[r2SCAN] SiSn (P63mc), (11-20) surface, 8.4 Å film, hydrogen-capped: ionisation energy = 4.91 eV
[SCAN+rVV10] ilmenite-type calcium stannate (remark: doubtful: it includes the strain energy of another functional's geometry): ΔEf = -2.57 eV/atom
[PBEsol] Ga3Al4As6Sb (Imm2), neutral gallium vacancy (site 2 of 3), 28-atom cell (remark: doubtful): total spin magnetic moment of the cell = 0.333 μ_B, maximum local spin moment = 0.041 μ_B
[GAM] cadmium mercury telluride Cd4Hg3Te7 (R3m), manganese incorporated on the cadmium sublattice (site 3 of 4), 1 in 12 (remark: doubtful: it includes the strain energy of another functional's geometry): substitution energy = 0.05 eV
[PET-OMat-S (machine-learned potential)] lanthanum indate (P2_1/m), (010)-oriented surface, 6.1 Å film: surface formation energy = 0.79 J m-2
[r2SCAN] Hf5Fe4Ga intermetallic (P4/mmm) (remark: doubtful): incompressibility = 88 GPa
[PBEsol] Sn3Ge8Si (Cm), arsenic incorporated on the germanium sublattice (site 8 of 8), 1 in 24: computed E_LUMO − E_HOMO = 0.000 eV
[r2SCAN] Rh2CuAgAl8 intermetallic (P-1): lattice parameter a = 4.669 Å, cell length b = 6.296 Å, c lattice constant = 6.932 Å
[LDA] MgScNi intermetallic (P31m), cobalt incorporated on the nickel sublattice (9-fold site), 1 in 9 (remark: doubtful: it includes the strain energy of another functional's geometry): substitution energy = 0.35 eV
[PBEsol+SOC] CuCNS (P6_3mc), iodine incorporated on the sulfur sublattice, 1 in 8: total spin magnetic moment of the cell = 0.972 μ_B, maximum local spin moment = 0.346 μ_B, maximum absolute local orbital moment = 0.007 μ_B
[HSE06] VRu3 intermetallic (P6_3/mmc), (10-10)-oriented surface, 14.0 Å film: vacuum work function = 4.61 eV
[PBEsol] YZnSbO (P4/nmm), neutral yttrium vacancy, 32-atom cell: computed maximum gap around the Fermi energy = 0.358 eV, computed E_LUMO − E_HOMO = 0.000 eV
[PBEsol] magnesium scandium tantalum oxide MgScTaO5 (Amm2), sulfur incorporated on the oxygen sublattice (site 2 of 6), 1 in 30 (remark: doubtful: the cell isn't fully relaxed): substitution energy = 4.59 eV
[r2SCAN] potassium silver ruthenium fluoride KAgRuF6 (P312), neutral helium interstitial, 27-atom cell (remark: doubtful: the cells may differ in a second way, such as a distortion that only some of them made, so their differences needn't come from the stated change): maximum local spin moment = 1.321 μ_B
[PBEsol] Ti7Al6 intermetallic (R-3m), neutral aluminum vacancy, 52-atom cell, Ti-rich: formation energy E_f = 1.11 eV
[r2SCAN] zinc cyanamide (I-42d): volume = 13.1 Å³ per atom; vs expt.: volume 13.16 Å³/atom (293 K, diffraction)